Calculated properties

| formula | symmetry | system | functional | remark | result | observed |
|---|---|---|---|---|---|---|
| lithium indium telluride (LiInTe$_2$) | P3m1 | +2.25% biaxial strain parallel to (0001) | PBE | - | volume 35.5 A^3/atom | - |
| CSiSn$_2$ | Pmm2 | keeping the Ge$_2$SiC lattice | PBE | - | average nearest-neighbour interatomic distance 2.039 Å; avg. 1NN shell distance (Sn site) 2.382 Å | - |
| Nb$_2$S$_8$SnW | C2/m | - | PBE | - | E$_{form}$ -0.71 eV per atom | - |
| BaSnZr2O6 | Pmm2 | +1% biaxial strain in the (001) plane, other dimensions held | r2SCAN+SOC | - | calculated smallest direct gap 3.262 eV | - |
| wurtzite SiGe | P63mc | - | B3PW91 | - | calculated smallest direct gap 1.420 eV | - |
| GaN$_4$Sc$_3$ | Pmm2 | under 4 GPa | PBE | - | lattice parameter along the a axis 3.594 Å; lattice parameter b 4.485 Å; lattice parameter c 6.330 Å; volumetric mass density 4.241 g/cm³; average nearest-neighbour interatomic distance 2.065 Å; shortest bond length from Sc to its first coordination sphere 2.057 Å | - |
| CrS$_4$Ti | P$\bar{6}$m2 | - | HSE06 | doubtful | calculated E$_g$ 0.35 eV | - |
| Ca3TiCAs2 | P-6m2 | - | PBE | - | E$_{form}$ -0.39 eV per atom | - |
| GeO$_4$Si | Cmmm | shear strain of +1.5% between the [010] and [100] directions | PBE | - | E(ε) − E(0) 0.504 meV/atom; shear stress τ 1.235 GPa | - |
| AsGaInP | R3m | - | PBE | - | E$_{form}$ -0.28 eV per atom | - |
| B$_3$GaN$_3$P | Pmm2 | - | PBE+D3(BJ) | - | volume 11.8 A^3/atom | - |
| stannite-type CZTS | - | +1.5% strain applied along the [001] axis | PBE | - | volume 20.5 A^3/atom | unstrained Cu2ZnSnS4 (I-4): volume = 20.02 Å³/atom (293 K, diffraction) |
| CuNiAl3 | P3m1 | - | EAM (force field) | - | volume 15.9 A^3/atom | - |
| iron monosilicide (FeSi) | P6$_3$/mmc | - | PBE | - | volumetric mass density 4.418 g/cm³; average nearest-neighbour interatomic distance 2.283 Å; lattice parameter along the a axis 3.995 Å; lattice parameter c 4.565 Å; shortest interatomic distance involving Fe 2.283 Å | FeSi (P213): density = 6.16 g/cm³ (X-ray) |
| lead metasilicate (PbSiO$_3$) | Pm$\bar{3}$m | +1.6% biaxial strain parallel to (111) | PBE | - | lattice parameter along the a axis 3.782 Å; volumetric mass density 8.701 g/cm³; average nearest-neighbour interatomic distance 2.044 Å; shortest bond length from Pb to its first coordination sphere 2.656 Å; maximum first-shell bond length around lead 2.692 Å; out-of-plane strain ε$_⊥$ for the (111) orientation -0.453 % | unstrained PbSiO3 (monoclinic, P2/c): density = 6.49 g/cm³ (293 K) |
| AgF$_6$InRb$_2$ | Fm$\bar{3}$m | keeping the Cs$_2$AgInF$_6$ lattice | HSE06@PBE | - | calculated E$_g$ 3.71 eV | - |